formula & space group & case & theory & remark & result & expt. \\
\hline
ordered Hg$_{0.4}$Cd$_{0.6}$Se$_{0.6}$Te$_{0.4}$ & Cm, No. 8 & - & MACE-MPA-0 (machine-learned potential) & - & min. optical phonon freq. at Γ (imag. as negative) 26.04 cm^-1 & - \\
MgTiF6 & Fm-3m & - & MACE-MPA-0 (machine-learned potential) & - & longitudinal acoustic velocity (polycrystalline average) 6.880 km s⁻¹; speed of sound (shear waves, polycrystal) 3.780 km s⁻¹; Θ$_{D}$ (elastic) 510.2 K & - \\
HfTi$_{3}$C$_{3}$Si & R3m, No. 160 & - & MACE-MPA-0 (machine-learned potential) & - & polycrystalline shear modulus in the Voigt-Reuss-Hill approximation 117.9 GPa; VRH-averaged elastic modulus E 291.6 GPa; elastic modulus C$_{11}$ 384.0 GPa; elastic modulus C$_{12}$ 118.6 GPa; elastic modulus C$_{13}$ 98.70 GPa; elastic modulus C$_{33}$ 283.1 GPa & - \\
cesium silver bismuth chloride double perovskite & - & -0.75% biaxial strain in the (001) plane & SevenNet-0 (machine-learned potential) & - & volume per atom 32.8 Å3/atom & unstrained Cs2AgBiCl6 (Fm-3m): volume = 31.43 Å³/atom (293 K, diffraction) \\
MgV$_{2}$O$_{5}$ & Cmcm, No. 63 & +2.25% shear strain between [001] and [100] & GW (G0W0@r²SCAN) & - & theoretical E$_{gap}$ 3.14 eV & - \\
MgVO2 & C2/m & - & PBEsol+SOC & - & largest local magnetic moment (spin contribution) 2.160 Bohr magnetons; maximum absolute site-resolved orbital moment m$_{orb}$ 0.026 Bohr magnetons & - \\
ordered W$_{0.5}$Mo$_{0.5}$S$_{0.5}$Te$_{1.25}$Se$_{0.25}$ & Cm, No. 8 & +3% biaxial strain in the (001) plane & r²SCAN+D3(BJ) & - & hole effective mass m$_{h}$* harmonically averaged over directions 1.156 m0; strain-induced change in total energy 22.38 meV per atom; mean biaxial stress (tension positive) 4.981 GPa & - \\
AgPdSn & F-43m, No. 216 & - & r2SCAN meta-GGA & - & incompressibility 100 GPa & - \\
C$_{28}$H$_{26}$Sn$_{2}$ & P-1, No. 2 & - & rVV10 & - & theoretical E$_{gap}$ 0.77 eV & - \\
MgMoN2 & R-3m & - & r2SCAN meta-GGA & - & Θ$_{D}$ (elastic) 763.3 K & - \\
Zn$_{4}$NiMnGa$_{2}$ & P4/mmm, No. 123 & - & DFT-LDA & not the ground state & magnetic moment per atom 0.42 Bohr magnetons per atom & - \\
Co7Au2 & P-31m & - & rMS-RPBEl & - & magnetic moment per atom 1.39 Bohr magnetons per atom & - \\
Ti$_{4}$Ni$_{5}$Ga & P4/mmm, No. 123 & - & r2SCAN meta-GGA & - & volume per atom 13.1 Å3/atom & - \\
CrHf$_{2}$NbN$_{4}$ & C2/m, No. 12 & - & MACE-MPA-0 (machine-learned potential) & - & polycrystalline shear modulus in the Voigt-Reuss-Hill approximation 88.83 GPa; VRH-averaged elastic modulus E 233.6 GPa; ν (Hill average) 0.315; longitudinal acoustic velocity (polycrystalline average) 5.547 km s⁻¹; speed of sound (shear waves, polycrystal) 2.882 km s⁻¹; Θ$_{D}$ (elastic) 434.1 K & - \\
Co$_{2}$NiSiO$_{4}$ & Fmm2, No. 42 & - & HSE06 hybrid DFT & - & enthalpy of formation -1.76 eV/atom & - \\
Pb$_{3}$SnS$_{2}$Se$_{2}$ & Pmm2, No. 25 & +1.5% uniaxial strain along [100] & HSE06 hybrid DFT & - & theoretical E$_{gap}$ 0.40 eV & - \\
RbYCl$_{2}$Br$_{2}$ & R3m, No. 160 & - & r2SCAN meta-GGA & doubtful & electron effective mass 2.69 m0 & - \\
Pd$_{2}$CdIn$_{5}$ & Amm2, No. 38 & - & WC & - & D(E) averaged from about 0.2 eV below to about 0.2 eV above E$_{F}$ 0.370 states/eV per atom & - \\
Nb$_{3}$VAu$_{2}$ & P-1, No. 2 & - & r2SCAN meta-GGA & - & D(E) averaged from about 0.4 eV below to about 0.4 eV above E$_{F}$ 0.682 states/eV per atom; E − E(Amm2 ordering) 2.338 meV per atom & - \\
In2Ga2PSb3 & P3m1 & - & GGA-PBEsol & - & volume per atom 29.3 Å3/atom & - \\
NaScSe$_{2}$ & P3m1, No. 156 & on the lattice of CuScSe2 & DFT-LDA & doubtful & electron effective mass 0.97 m0 & - \\
stannic oxide (SnO$_{2}$) & Fm-3m, No. 225 & on the lattice of PbO2 & DFT-LDA & - & D(E) averaged from about 0.2 eV below to about 0.2 eV above E$_{F}$ 0.326 states/eV per atom; average Fermi velocity 1.639 10⁵ m/s & - \\
In7As4Sb3 & R3 & - & DFT-LDA & - & volume per atom 30.3 Å3/atom & - \\
cesium diuranate (Cs$_{2}$U$_{2}$O$_{7}$) & C2/m, No. 12 & +0.75% biaxial strain in the (001) plane & PET-OMat-S (machine-learned potential) & - & strain-induced change in total energy 1.248 meV per atom; mean biaxial stress (tension positive) 1.281 GPa & - \\